Formula	Symmetry	experiment	Theory	Result
CsCl-type PdSc	-	a = 3.283 Å (diffraction)	LAK	lattice constant a 3.346 Å
calcite-type iron(III) borate	-	a = 4.626, c = 14.496 Å (calcite structure)	revTPSS	lattice constant a 4.639 Å; lattice constant c 14.455 Å
bcc caesium	-	a = 6.045 Å	AM05	lattice constant a 6.177 Å
PbO	P4/nmm	a = 3.976, c = 5.025 Å (tetragonal)	r2SCANh	lattice constant a 3.968 Å; lattice constant c 5.381 Å
cubic EuB6 (europium hexaboride)	No. 221	a = 4.186 Å (CaB6 type, 300 K)	LDA	lattice constant a 4.089 Å
hexagonal Sn3Y5	No. 193	a = 8.902, c = 6.536 Å (diffraction)	revPBE	lattice constant a 9.030 Å; lattice constant c 6.631 Å
rhombohedral SbAs (antimony arsenide)	No. 160	a = 4.066, c = 10.889 Å (single crystal, 295 K, single-crystal X-ray diffraction)	r2SCAN+D4	lattice constant a 4.053 Å; lattice constant c 10.937 Å
triclinic Ta2Tl4S11	No. 2	-	PBE	lattice constant a 8.233 Å; lattice constant b 9.207 Å; lattice constant c 13.502 Å; cell angle α 72.26 degrees; cell angle β 89.24 degrees